Simulation summary

DFT-PBEsol run on ScMgAlO4 in No. 160 finished: volume = 10.7 Å³/atom
DFT-PBEsol run on GeSi5 in I-4m2, -1.6% uniaxial strain along [001] finished: volume = 20.3 Å³/atom
DFT-PBEsol run on La4NiPt3Si4 in No. 5, under 1 GPa finished: volume = 20.9 Å³/atom
GAM run on In2Ga2BAs5 in No. 119, uniaxial strain ∥ [110]: +1.5% finished: volume = 24.7 Å³/atom
DFT-PBEsol run on ordered ZnSe0.25Te0.75 in No. 25 finished: volume = 26.4 Å³/atom
DFT-PBEsol run on WC-type ruthenium monoboride, +1% isotropic strain within the (10-10) plane finished: volume = 10.1 Å³/atom
PET-MAD-S 1.6 (machine-learned potential) run on Rb2IBrF2 in No. 63 finished: volume = 28.4 Å³/atom
r2SCAN+D3(BJ) run on Pd7Cd in No. 225, uniaxial strain ∥ [110]: -1.2% finished: volume = 15.0 Å³/atom
r2SCAN+D3(BJ)-ATM run on TiTaPdAl3 in No. 38 finished: volume = 15.5 Å³/atom
DFT-r2SCAN run on NbTiAl10 in No. 149 finished: volume = 16.0 Å³/atom
DFT (LDA) run on ordered GeS0.5Te1.5 in No. 8 finished: volume = 30.6 Å³/atom
HSE06+D3(BJ) run on HfSe2I2 in No. 12 finished: volume = 30.1 Å³/atom
DFT-PBEsol run on BaAg2Sn2 in No. 139, -0.75% isotropic strain within the (100) plane finished: volume = 25.7 Å³/atom; vs experimental value: unstrained BaAg2Sn2 (I4/mmm): volume 26.26 Å³/atom (diffraction)
DFT-HSE06 run on W2RuNi in Pmm2, -1% uniaxial strain along [001] finished: volume = 13.8 Å³/atom
DFT-r2SCAN run on SrPb5Te6 in No. 12, under 1.5 GPa finished: volume = 34.3 Å³/atom
DFT-r2SCAN run on Ta4CP in No. 12 finished: volume = 15.5 Å³/atom